Simulation summary

With MN12-SX, we obtain for aluminum niobate (AlNbO$_{4}$) (C2/c, #15) a theoretical bandgap of 4.79 eV.
With mBEEF, we obtain for potassium tin hafnium selenide (K$_{2}$SnHfSe$_{4}$) (P2/m, #10) a theoretical bandgap of 0.34 eV.
With DFT (PBEsol), we obtain for intermetallic Mg$_{4}$IrCu (I422, #97) (at 2.5 GPa) a theoretical bandgap of 0.00 eV.
With WC, we obtain for As1 In6 N1 P4 (P3m1, #156) a theoretical bandgap of 0.00 eV.
With r2SCAN+rVV10, we obtain for 2H-molybdenum ditelluride (P6$_{3}$/mmc, #194) (under uniaxial strain of +1.5% in the [1-100] direction) a theoretical bandgap of 0.82 eV. Experimentally, unstrained MoTe2 (2H, P63/mmc) has a band gap of 1.0 eV (bulk, indirect).
With HSE06 hybrid DFT, we obtain for MgZnO2 (P-4m2) (+2% biaxial strain in the (001) plane) a theoretical bandgap of 3.46 eV. Measurements on Mg0.5Zn0.5O (alloy) find a band gap of 4.5 eV (film, metastable solid solution).
Calculations on langasite-type Ca$_{3}$Ga$_{3}$Si$_{2}$NbO$_{14}$ with HSE06 hybrid DFT yield a theoretical bandgap of 5.34 eV.
With HSEsol, we obtain for Al1 As2 Ga3 Sb2 (Pmm2, #25) a theoretical bandgap of 0.76 eV.
With TPSS, we obtain for CsCl-type CaPd a theoretical bandgap of 0.00 eV.
Calculations on Cs2RbI3 (P-3m1) with sX-LDA yield a theoretical bandgap of 4.18 eV.
With HSE06 hybrid DFT, we obtain for molybdenum tantalum vanadium carbide (MoTa$_{2}$VC$_{2}$) (Pm, #6) a theoretical bandgap of 0.00 eV.
Calculations on La4SnGe3 (Cm) (-2% biaxial strain in the (010) plane) with WC yield a theoretical bandgap of 0.00 eV.
Calculations on K3RbCu2Sb2 (Pm) with HSE06 hybrid DFT yield a theoretical bandgap of 1.74 eV.
With WC, we obtain for Cd2 S1 Se1 (P-4m2, #115) (+4.5% (110) biaxial strain) a theoretical bandgap of 0.36 eV.
With HSE06 hybrid DFT, we obtain for Li2ReCl6 (R-3) a theoretical bandgap of 2.83 eV.
Calculations on rhodium palladium arsenide (RhPdAs) (F-43m, #216) (at the lattice parameters of RhNiAs) with DFT (PBEsol) yield a theoretical bandgap of 0.00 eV.
Calculations on Cd1 Hg1 S3 Se1 Zn2 (Pm, #6) (-1.2% (001) biaxial strain) with GW (G0W0@HSE06) yield a theoretical bandgap of 1.85 eV.
Calculations on TiTa (P4/mmm) with DFT (PBEsol) yield a theoretical bandgap of 0.00 eV.
Calculations on Ge3 S2 Se2 Sn2 Te1 (Cm, #8) with r2SCAN meta-GGA yield a theoretical bandgap of 0.48 eV.
Calculations on Cl2 Cs2 I2 Mg1 (I4/mmm, #139) (-2.25% [100] uniaxial strain, lateral dimensions fixed) with SCAN+rVV10 yield a theoretical bandgap of 4.03 eV.
With evGW@r2SCAN, we obtain for CsAlSe2 (C2/c) a theoretical bandgap of 5.14 eV.
Calculations on γ-InSe (R3m) (-2.4% uniaxial strain along [11-20], other dimensions held) with mTASK (remark: doubtful: the run may have ended in a false, metastable or unconverged electronic or spin state) yield a theoretical bandgap of 1.80 eV. When unstrained InSe (γ, R3m) is measured, the band gap is 1.26 eV (single crystal, 300 K, direct).
Calculations on Ba1 O6 Te1 W1 (P3, #143) with HSE06 hybrid DFT yield a theoretical bandgap of 4.22 eV.
Calculations on Ag1 Cs1 Po1 (P4/nmm, #129) (+2% (001) biaxial strain) with r2SCAN+SOC yield a theoretical bandgap of 0.24 eV.
With PBE0, we obtain for As2Se3 (C2/m) (-1% uniaxial strain along [010]) a theoretical bandgap of 1.63 eV. Experiment gives unstrained As2Se3 (phase not stated) an optical gap of 1.78 eV (single crystal, 298 K, photon energy where absorption coefficient is 100 cm-1).
Calculations on titanium zirconium nitride (Ti$_{2}$Zr$_{2}$N$_{3}$) (C2/m, #12) (at the lattice parameters of Ti$_{2}$V$_{2}$N$_{3}$) with HSE06 hybrid DFT yield a theoretical bandgap of 0.00 eV.
With HSE06 hybrid DFT, we obtain for tin hafnium oxide (SnHfO$_{3}$) (R3c, #161) (at the lattice parameters of ZnHfO$_{3}$) a theoretical bandgap of 2.78 eV.
With HSE06 hybrid DFT, we obtain for intermetallic BaSrGa$_{2}$ (P4/mmm, #123) a theoretical bandgap of 0.00 eV.
With SCAN+rVV10, we obtain for magnesium zinc oxide (Mg$_{3}$ZnO$_{4}$) (Cmmm, #65) ((001) plane strained biaxially by +2%, remaining dimensions unchanged) a theoretical bandgap of 3.87 eV.
Calculations on magnesium cadmium palladium silicide (MgCdPd$_{3}$Si) (R3m, #160) (under uniaxial strain of -0.8% in the [1-100] direction) with HSE06 hybrid DFT yield a theoretical bandgap of 0.00 eV.
Calculations on delta-GaSe (P63mc) (+1% uniaxial strain along [11-20]) with DFT-LDA yield a theoretical bandgap of 0.65 eV. As measured, GaSe (P63mc) has a band gap of 3.0 eV (film, 2 layers, 77 K, scanning tunnelling spectroscopy).
With DFT (PBEsol), we obtain for intermetallic MgTaCo$_{2}$ (P4/mmm, #123) (-0.8% (001) biaxial strain) a theoretical bandgap of 0.00 eV.